delafossite ScAgO2 (R-3m) by B3PW91 -> theoretical E_gap 3.89 eV; vs experimental value: optical gap 3.8 eV (powder, diffuse reflectance)
ScYSb (I4/mmm) by r2SCAN meta-GGA -> electronic density of states near the Fermi level (within about 0.2 eV) 1.236 states/eV per atom, VRH shear modulus G 42.25 GPa, aggregate Young's modulus Y (VRH) 106.4 GPa, elastic stiffness constant C11 109.0 GPa, elastic stiffness constant C12 49.91 GPa, elastic stiffness constant C13 52.45 GPa
NiPd₂Cr (I4̄m2) by SevenNet-l3i5 (machine-learned potential) -> average volume per atom 13.7 A^3/atom
BiInAg₂I₆ (R3) by r2SCAN meta-GGA -> direction-averaged hole mass m_h (harmonic mean) 0.444 m0, VRH shear modulus G 4.13 GPa, aggregate Young's modulus Y (VRH) 11.15 GPa, elastic stiffness constant C11 25.74 GPa, elastic stiffness constant C12 13.83 GPa
Zn₂MgPbTe₄ (P3m1) by r2SCAN+D3(BJ) (remark: doubtful: it includes the strain energy of another functional's geometry) -> formation energy per atom -0.54 eV/atom
NiPdCo₄ (P6̄m2) by HSE06 hybrid DFT -> electronic density of states near the Fermi level (within about 0.2 eV) 0.292 states/eV per atom, spin polarization near E_F -27.86 %, largest local spin magnetic moment μ_spin 2.309 Bohr magnetons
Al₅Ir₄Mn (P4/mmm) by DFT (PBEsol) -> average volume per atom 13.1 A^3/atom
ZrMo₃S₇Te (Pm) by r2SCAN+D3(BJ) -> electronic density of states near the Fermi level (within about 0.4 eV) 0.305 states/eV per atom